Task: estimate the PBE result for hexagonal WHfN<sub>2</sub> (P-6, no. 174) (+2.25% biaxial strain parallel to (0001)).
Answer: density of states within about 0.4 eV of the Fermi level 0.169 states/eV per atom, energy relative to the unstrained cell 21.41 meV/atom and mean in-plane stress, positive in tension 12.86 GPa

Q: What does PET-OMat-S (machine-learned potential) give for TiNbTa2Si8 (C222) (-3.6% biaxial strain in the (010) plane)?
A: The energy relative to the unstrained cell is 56.80 meV/atom and the mean in-plane stress, positive in tension is -18.27 GPa.

Task: estimate the rVV10 result for orthorhombic MoReO<sub>6</sub> (Amm2, no. 38).
Answer: volume 13 Å³/atom

Q: What does PET-MAD-S 1.6 (machine-learned potential) give for wurtzite ZnSe (P6<sub>3</sub>mc, no. 186) (+2% biaxial strain parallel to (0001))?
A: The energy relative to the unstrained cell is 6.779 meV/atom and the mean in-plane stress, positive in tension is 2.337 GPa.

Task: estimate the revPBE+D3 result for tetragonal SnGeO<sub>4</sub> (I4<sub>1</sub>md, no. 109) (+1.5% biaxial strain parallel to (001)).
Answer: volume 12 Å³/atom

Q: What does PBE give for MgPb (Pmma) (-1.5% biaxial strain in the (001) plane)?
A: The mean Fermi velocity is 10.99 10⁵ m/s, the energy relative to the unstrained cell is 1.672 meV/atom and the mean in-plane stress, positive in tension is -0.994 GPa.

Task: estimate the LDA result for tetragonal NiCoFe<sub>2</sub> (P4/mmm, no. 123) (+1% biaxial strain parallel to (001)).
Answer: density of states within about 0.2 eV of the Fermi level 1.569 states/eV per atom, mean Fermi velocity 2.124 10⁵ m/s, spin polarisation near the Fermi level 38.61 %, largest spin moment on one atom 1.769 μB, energy relative to the unstrained cell 2.114 meV/atom and mean in-plane stress, positive in tension 3.328 GPa

Q: What does PET-OMat-S (machine-learned potential) give for monoclinic InScY<sub>6</sub>N<sub>8</sub> (C2/m, no. 12)?
A: The volume is 14 Å³/atom.

Task: estimate the PBEsol result for CaF2 (Fm-3m) (-3% biaxial strain in the (001) plane).
Answer: lowest optical phonon at the zone centre (negative if imaginary) 280.6 cm⁻¹ and mean electronic relative permittivity 2.344
In experiments on unstrained CaF2 (fluorite, Fm-3m), the electronic permittivity is 2.05 (300 K, FT-IR reflectivity and transmittance with Lorentz fit).

Task: estimate the AM05 result for orthorhombic NbGaPb<sub>2</sub>O<sub>6</sub> (Amm2, no. 38).
Answer: volume 13 Å³/atom

Task: estimate the r²SCAN result for orthorhombic NiGe<sub>2</sub> (Cmce, no. 64).
Answer: volume 15 Å³/atom

Q: What does PBEsol give for trigonal SnTaSi (P3<sub>2</sub>12, no. 153) (at the lattice parameters of TaGeSi)?
A: The calculated band gap is 0.0 eV.

Task: estimate the PBE result for cubic perovskite PbSnO3 (Pm-3m).
Answer: electron effective mass 0.23 m_e

Q: What does MACE-MPA-0 (machine-learned potential) give for rhombohedral SnZn<sub>2</sub>GeO<sub>6</sub> (R3, no. 146)?
A: The volume is 11 Å³/atom.

Q: What does PET-MAD-S 1.6 (machine-learned potential) give for hexagonal CuRb<sub>5</sub>Se<sub>3</sub> (P-62m, no. 189)?
A: The volume is 40 Å³/atom.

Task: estimate the PBEsol result for rhombohedral Ba<sub>2</sub>PCl (R-3m, no. 166) (ε = +4.5% along [1-100], all other strain components zero).
Answer: calculated band gap 0.9 eV

Task: estimate the PBEsol result for orthorhombic TiWO<sub>4</sub> (Cmmm, no. 65).
Answer: lattice constant a 6.631 Å, lattice constant b 6.859 Å, lattice constant c 2.841 Å, density 7.601 g/cm³, mean distance to the nearest neighbour 1.971 Å and shortest distance from O to its first shell of neighbours 1.958 Å

Q: What does PET-OMat-S (machine-learned potential) give for monoclinic MnTi<sub>2</sub>Ca<sub>2</sub>O<sub>8</sub> (C2/m, no. 12) (+2% biaxial strain parallel to (001))?
A: The volume is 13 Å³/atom.

Task: estimate the EAM (force field) result for tetragonal AlCuTi<sub>2</sub> (P4/mmm, no. 123) (+1% biaxial strain parallel to (001)).
Answer: volume 16 Å³/atom

Q: What does r²SCAN give for tetragonal HfZrPb<sub>2</sub>O<sub>6</sub> (P4/mmm, no. 123)?
A: The calculated smallest direct gap is 2.780 eV.

Q: What does GFN1-xTB (tight binding) give for hexagonal MoSSe (P6<sub>3</sub>mc, no. 186) (+2.25% (0001) biaxial strain, out-of-plane dimension fixed) (remark: doubtful: it relaxed to a cell whose proportions differ from the given one's by over 8%)?
A: The energy relative to the unstrained cell is 9.944 meV/atom and the mean in-plane stress, positive in tension is 3.581 GPa.

Task: estimate the rev-vdW-DF2 result for ScGe2SbTe5 (P3m1) (+0.8% uniaxial strain along [1-100]).
Answer: mean transverse strain -0.218 %

Q: What does SevenNet-l3i5 (machine-learned potential) give for trigonal V<sub>3</sub>Ta<sub>3</sub>C<sub>2</sub>N (P3, no. 143)?
A: The volume is 12 Å³/atom.

Q: What does PBE give for trigonal TiHf<sub>5</sub>N<sub>6</sub> (P-3m1, no. 164)?
A: The volume is 11 Å³/atom.

Q: What does Stillinger-Weber (force field) give for rhombohedral ZnHgSeTe (R3m, no. 160)?
A: The bulk modulus is 53 GPa.

Q: What does r²SCAN give for spinel V<sub>2</sub>AlO<sub>4</sub> (Fd-3m, no. 227) (starting space group Imma) (remark: not the ground state)?
A: The volume is 10 Å³/atom.
Experimentally, it has a volume of 9.82 Å³/atom (diffraction).

Q: What does PBE give for tetragonal Cu<sub>2</sub>BaO<sub>2</sub> (I4<sub>1</sub>/amd, no. 141) (-1.5% biaxial strain parallel to (100))?
A: The volume is 17 Å³/atom.
As measured, unstrained Cu2BaO2 (I41/amd) has a volume of 16.48 Å³/atom (diffraction).

Q: What does PBE give for hexagonal Hg<sub>3</sub>Ba<sub>3</sub>As<sub>2</sub>P (P-6, no. 174)?
A: The volume is 30 Å³/atom.

Task: estimate the rev-vdW-DF2 result for monoclinic SnGe<sub>3</sub>Se<sub>4</sub> (Pm, no. 6).
Answer: density 5.519 g/cm³, mean distance to the nearest neighbour 2.614 Å, lattice constant a 4.415 Å, lattice constant b 3.964 Å, lattice constant c 11.22 Å and β of the conventional cell 90.44 °

Q: What does LAK give for Cs2CdPbBr6 (Fm-3m) (+2% biaxial strain in the (001) plane, other dimensions held)?
A: The electron effective mass is 0.30 m_e.

Task: estimate the PBE result for monoclinic GaIn<sub>3</sub>Sb<sub>4</sub> (Cm, no. 8) (remark: without LO-TO splitting).
Answer: highest zone-center phonon 185 cm-1

Task: estimate the PBEsol result for tetragonal rutile VO<sub>2</sub> (remark: doubtful).
Answer: largest spin moment on one atom 0.794 μB